Comparing methods with experiment: lattice constant a

BaFeSi4O10 (P4/ncc). Calculations give 7.52 Å with r²SCAN+D4, 7.527 Å with r2SCAN meta-GGA, 7.581 Å with DFT (PBE), 7.54 Å with HSE06 hybrid DFT, 7.439 Å with DFT-LDA, 7.492 Å with HSEsol, 7.59 Å with rVV10 and 7.512 Å with DFT (PBEsol). Experiment gives 7.495 Å (gillespite, X-ray diffraction) and 7.516 Å (diffraction).

TiCu (P4/mmm). Calculations give 2.614 Å with DFT-LDA and 3.07 Å with DFT (PBE). In the lab it is 3.14 Å (diffraction).

ScTlSe2 (R-3m). Calculations give 3.901 Å with DFT (PBEsol), 3.962 Å with HSE06 hybrid DFT and 3.962 Å with r2SCAN meta-GGA. Measurements give 3.937 Å (powder).

CsCl-type RhMg. Calculations give 3.088 Å with r2SCAN meta-GGA, 3.083 Å with DFT (PBEsol) and 3.121 Å with DFT (PBE). In the lab it is 3.099 Å (X-ray powder diffraction) and 3.099 Å (diffraction).

ErNi2Ge2 (I4/mmm). Calculations give 3.995 Å with DFT (PBEsol). In the lab it is 4.019 Å (powder XRD) and 4.016 Å (CeAl2Ga2 type).

Zr6NiBi2 (P-62m). Calculations give 7.874 Å with r2SCAN meta-GGA. Measurements give 7.827 Å (polycrystal, powder XRD).

β-TiBr3. Calculations give 6.608 Å with r²SCAN+D3(BJ) and 6.553 Å with PBE+D3(BJ). In the lab it is 6.595 Å (powder).

LuSeH (P-6m2). Calculations give 3.738 Å with r2SCAN meta-GGA and 3.758 Å with HSE06 hybrid DFT. Experiment gives 3.747 Å.